According to GFN1-xTB (tight binding), Ga2PAs (space group R-3m) has an elastic constant C44 of 36.02 GPa, a Poisson's ratio (Hill average) of 0.319, a longitudinal speed of sound in a polycrystal of 4.630 km/s, a transverse speed of sound in a polycrystal of 2.388 km/s and an elastic Debye temperature of 298.3 K.

According to DFT (PBEsol), Li2RhIn (space group F-43m) has an elastic constant C44 of 49.90 GPa, a Poisson's ratio (Hill average) of 0.345, a longitudinal speed of sound in a polycrystal of 4.268 km/s, a transverse speed of sound in a polycrystal of 2.075 km/s and an elastic Debye temperature of 280.8 K.

At the PET-OMat-S (machine-learned potential) level, SnCu2Sb (space group P-6m2) shows an elastic constant C44 of 33.06 GPa, a Poisson's ratio (Hill average) of 0.346, a longitudinal speed of sound in a polycrystal of 3.724 km/s, a transverse speed of sound in a polycrystal of 1.807 km/s and an elastic Debye temperature of 224.7 K.

According to DFT (PBE), LaSe (space group Fm-3m) (on the lattice of LaS) has an elastic constant C44 of 12.99 GPa and a Poisson's ratio (Hill average) of 0.344.

At the PET-MAD-S 1.6 (machine-learned potential) level, TiMo2 (space group I4/mmm) shows an elastic constant C44 of 63.31 GPa, a Poisson's ratio (Hill average) of 0.303, a longitudinal speed of sound in a polycrystal of 5.589 km/s, a transverse speed of sound in a polycrystal of 2.972 km/s and an elastic Debye temperature of 392.6 K.

At the MACE-MPA-0 (machine-learned potential) level, Ti2CuAl (space group I4/mmm) shows an elastic constant C44 of 94.84 GPa, a Poisson's ratio (Hill average) of 0.311, a longitudinal speed of sound in a polycrystal of 5.797 km/s, a transverse speed of sound in a polycrystal of 3.039 km/s and an elastic Debye temperature of 407.0 K.

At the PET-OMAD-S (machine-learned potential) level, chalcopyrite lithium indium ditelluride shows an elastic constant C44 of 16.00 GPa, a Poisson's ratio (Hill average) of 0.307, a longitudinal speed of sound in a polycrystal of 2.974 km/s, a transverse speed of sound in a polycrystal of 1.571 km/s and an elastic Debye temperature of 164.0 K.

According to DFT (PBEsol), L12 NbRh3 has an elastic constant C44 of 202.7 GPa, a Poisson's ratio (Hill average) of 0.256, a longitudinal speed of sound in a polycrystal of 6.556 km/s, a transverse speed of sound in a polycrystal of 3.754 km/s and an elastic Debye temperature of 512.8 K.

At the DFT (PBEsol) level, zinc-blende GaP (space group F-43m) shows an elastic constant C44 of 67.43 GPa, a Poisson's ratio (Hill average) of 0.243, a Vickers hardness (empirical estimate) of 8.012 GPa, a longitudinal speed of sound in a polycrystal of 6.126 km/s, a transverse speed of sound in a polycrystal of 3.570 km/s and an elastic Debye temperature of 433.8 K. In the lab, it shows a C44 of 70.3 GPa (zincblende, 300 K), a Poisson's ratio of 0.31 (single crystal), a Knoop hardness of 9 GPa, a longitudinal speed of sound of 6.32 km/s (298 K), a transverse speed of sound of 3.75 km/s and a Debye temperature of 460 K (zincblende, 0 K).

At the PET-OMAD-S (machine-learned potential) level, InScN2 (space group R3m) shows an elastic constant C44 of 34.19 GPa, a Poisson's ratio (Hill average) of 0.351, a longitudinal speed of sound in a polycrystal of 6.113 km/s, a transverse speed of sound in a polycrystal of 2.929 km/s and an elastic Debye temperature of 399.2 K.

According to DFT (PBEsol), β-nickel monoaluminide has an elastic constant C44 of 129.0 GPa, a Poisson's ratio (Hill average) of 0.304, a longitudinal speed of sound in a polycrystal of 6.767 km/s, a transverse speed of sound in a polycrystal of 3.588 km/s and an elastic Debye temperature of 525.5 K. When it is measured, the C44 is 112 GPa (B2, single crystal, 298 K) and the Poisson's ratio is 0.31 (CsCl type (B2)).

According to PET-OMAD-S (machine-learned potential), rhombohedral tetraaluminium tricarbide has an elastic constant C44 of 104.2 GPa, a Poisson's ratio (Hill average) of 0.232, a longitudinal speed of sound in a polycrystal of 10.08 km/s, a transverse speed of sound in a polycrystal of 5.959 km/s and an elastic Debye temperature of 871.1 K.

At the PET-OMat-S (machine-learned potential) level, Ag2CuTi (space group P3m1) shows an elastic constant C44 of 25.52 GPa, a Poisson's ratio (Hill average) of 0.389, a longitudinal speed of sound in a polycrystal of 3.960 km/s, a transverse speed of sound in a polycrystal of 1.689 km/s and an elastic Debye temperature of 224.6 K.

At the DFT (PBEsol) level, CdHgS2 (space group R3m) shows an elastic constant C44 of 14.11 GPa, a Poisson's ratio (Hill average) of 0.377, a longitudinal speed of sound in a polycrystal of 3.642 km/s, a transverse speed of sound in a polycrystal of 1.621 km/s and an elastic Debye temperature of 185.9 K.

According to DFT (PBEsol), rock-salt BaS (space group Fm-3m) has an elastic constant C44 of 18.18 GPa, a Poisson's ratio (Hill average) of 0.265, a longitudinal speed of sound in a polycrystal of 4.283 km/s, a transverse speed of sound in a polycrystal of 2.422 km/s and an elastic Debye temperature of 253.3 K.

According to MACE-MPA-0 (machine-learned potential), NiCuSn (space group I4mm) has an elastic constant C44 of 47.90 GPa and a Poisson's ratio (Hill average) of 0.364.

At the DFT (PBEsol) level, stannite CZGeSe shows an elastic constant C44 of 40.20 GPa, a Poisson's ratio (Hill average) of 0.320, a longitudinal speed of sound in a polycrystal of 4.375 km/s, a transverse speed of sound in a polycrystal of 2.251 km/s and an elastic Debye temperature of 270.0 K. When it is measured, the Debye temperature is 260 K (polycrystal, from elastic constants, from ultrasonic pulse-echo speeds of sound).

According to PET-OMAD-S (machine-learned potential), α-ditantalum carbide (space group P-3m1) (at 3 GPa) has an elastic constant C44 of 95.53 GPa, a Poisson's ratio (Hill average) of 0.299, a longitudinal speed of sound in a polycrystal of 5.076 km/s, a transverse speed of sound in a polycrystal of 2.718 km/s and an elastic Debye temperature of 380.3 K.

According to PET-MAD-S 1.6 (machine-learned potential), NbC (columbium carbide) (space group P63/mmc) has an elastic constant C44 of 130.7 GPa, a Poisson's ratio (Hill average) of 0.290, a longitudinal speed of sound in a polycrystal of 8.115 km/s, a transverse speed of sound in a polycrystal of 4.410 km/s and an elastic Debye temperature of 650.3 K. Measurements on NbC (Fm-3m) find a Debye temperature of 790 K (calorimetric, T³ term of the low-temperature heat capacity). Measurements on NbC (fcc, Fm-3m) find a Poisson's ratio of 0.21.

At the PET-OMat-S (machine-learned potential) level, RhPtCuAl3 (space group P4mm) (remark: doubtful: the cell is unstable against strain in DFT) shows an elastic constant C44 of 89.61 GPa and a Poisson's ratio (Hill average) of 0.388.

According to PET-OMAD-S (machine-learned potential), zircon-type lutetium(III) phosphate (at 6 GPa) has an elastic constant C44 of 64.71 GPa, a Poisson's ratio (Hill average) of 0.319, a longitudinal speed of sound in a polycrystal of 6.655 km/s, a transverse speed of sound in a polycrystal of 3.433 km/s and an elastic Debye temperature of 513.4 K. When LuPO4 (I41/amd) at ambient pressure is measured, the C44 is 84.6 GPa (Brillouin scattering), the Poisson's ratio is 0.31 (Hill average of elastic constants measured by Brillouin scattering), the longitudinal speed of sound is 6.396 km/s (single crystal, Hill average of earlier measured single-crystal elastic constants), the transverse speed of sound is 3.351 km/s (single crystal, Hill average of earlier measured single-crystal elastic constants) and the Debye temperature is 495 K (as a Hill average, from the elastic constants).

According to DFT (PBEsol), rock-salt ZrN (space group Fm-3m) (at 5 GPa) has an elastic constant C44 of 122.0 GPa, a Poisson's ratio (Hill average) of 0.262, a longitudinal speed of sound in a polycrystal of 8.240 km/s, a transverse speed of sound in a polycrystal of 4.679 km/s and an elastic Debye temperature of 684.2 K. As measured, ZrN (Fm-3m) at ambient pressure has a C44 of 138 GPa (295 K, neutron scattering), a Poisson's ratio of 0.22 (sound velocity) and a Debye temperature of 515 K (calorimetric).

According to PET-MAD-S 1.6 (machine-learned potential), RhCuAl2 (space group P3m1) has an elastic constant C44 of 52.60 GPa, a Poisson's ratio (Hill average) of 0.294, a longitudinal speed of sound in a polycrystal of 5.548 km/s, a transverse speed of sound in a polycrystal of 2.994 km/s and an elastic Debye temperature of 413.2 K.

At the PET-OMAD-S (machine-learned potential) level, WC-type niobium(III) nitride shows an elastic constant C44 of 182.3 GPa, a Poisson's ratio (Hill average) of 0.239, a longitudinal speed of sound in a polycrystal of 8.096 km/s, a transverse speed of sound in a polycrystal of 4.740 km/s and an elastic Debye temperature of 710.8 K. In experiments on NbN (hexagonal epsilon-NbN, P63/mmc), the Poisson's ratio is 0.272 (ceramic, 300 K, ultrasonic interferometry), the longitudinal speed of sound is 8.77 km/s (ceramic, 300 K, ultrasonic interferometry), the transverse speed of sound is 4.91 km/s (ceramic, 300 K, ultrasonic interferometry) and the Debye temperature is 738 K (ceramic, 300 K, from elastic constants, ultrasonic interferometry).

At the DFT (PBE) level, Al2NP (space group R3m) shows an elastic constant C44 of 51.62 GPa, a Poisson's ratio (Hill average) of 0.278, a Vickers hardness (empirical estimate) of 8.642 GPa, a longitudinal speed of sound in a polycrystal of 8.341 km/s, a transverse speed of sound in a polycrystal of 4.626 km/s and an elastic Debye temperature of 617.2 K.

According to DFT (PBEsol), MgNiP (space group F-43m) has an elastic constant C44 of 37.56 GPa, a Poisson's ratio (Hill average) of 0.344, a longitudinal speed of sound in a polycrystal of 6.219 km/s, a transverse speed of sound in a polycrystal of 3.033 km/s and an elastic Debye temperature of 418.6 K.

At the DFT (PBEsol) level, LiYS2 (space group R-3m) shows an elastic constant C44 of 24.41 GPa, a highest zone-centre vibration of the computed cell of 308.7 cm⁻¹, a Poisson's ratio (Hill average) of 0.242, a longitudinal speed of sound in a polycrystal of 5.327 km/s, a transverse speed of sound in a polycrystal of 3.107 km/s and an elastic Debye temperature of 380.6 K.

At the PET-OMAD-S (machine-learned potential) level, In2PSb (space group R3m) shows an elastic constant C44 of 17.81 GPa, a Poisson's ratio (Hill average) of 0.317, a Vickers hardness (empirical estimate) of 3.134 GPa, a longitudinal speed of sound in a polycrystal of 3.810 km/s, a transverse speed of sound in a polycrystal of 1.973 km/s and an elastic Debye temperature of 212.2 K.

At the PET-OMAD-S (machine-learned potential) level, CaCdC2O6 (space group R-3) shows an elastic constant C44 of 34.69 GPa, a Poisson's ratio (Hill average) of 0.338, a longitudinal speed of sound in a polycrystal of 5.897 km/s, a transverse speed of sound in a polycrystal of 2.920 km/s and an elastic Debye temperature of 428.8 K.

According to PET-OMAD-S (machine-learned potential), AlB2-type titanium diboride (space group P6/mmm) has an elastic constant C44 of 238.2 GPa, a highest zone-centre vibration of the computed cell of 898.8 cm⁻¹, a Poisson's ratio (Hill average) of 0.119, a longitudinal speed of sound in a polycrystal of 11.18 km/s, a transverse speed of sound in a polycrystal of 7.352 km/s and an elastic Debye temperature of 1180 K. When it is measured, the C44 is 262.6 GPa (single crystal, 300 K), the Poisson's ratio is 0.11 (298 K), the longitudinal speed of sound is 10930 m/s, or 10.93 km/s (ceramic, about 1% porous, ultrasonic), the transverse speed of sound is 7450 m/s, or 7.45 km/s (ceramic, ultrasonic) and the Debye temperature is 820 K (calorimetric, low temperature, acoustic modes only convention, low-temperature heat capacity).

At the DFT (PBEsol) level, antifluorite dilithium telluride shows an elastic constant C44 of 21.25 GPa, a Poisson's ratio (Hill average) of 0.219, a longitudinal speed of sound in a polycrystal of 3.863 km/s, a transverse speed of sound in a polycrystal of 2.316 km/s and an elastic Debye temperature of 270.9 K.

According to PET-OMAD-S (machine-learned potential), SrAuSb (space group P63/mmc) has an elastic constant C44 of 24.73 GPa, a Poisson's ratio (Hill average) of 0.258, a longitudinal speed of sound in a polycrystal of 3.379 km/s, a transverse speed of sound in a polycrystal of 1.931 km/s and an elastic Debye temperature of 212.3 K.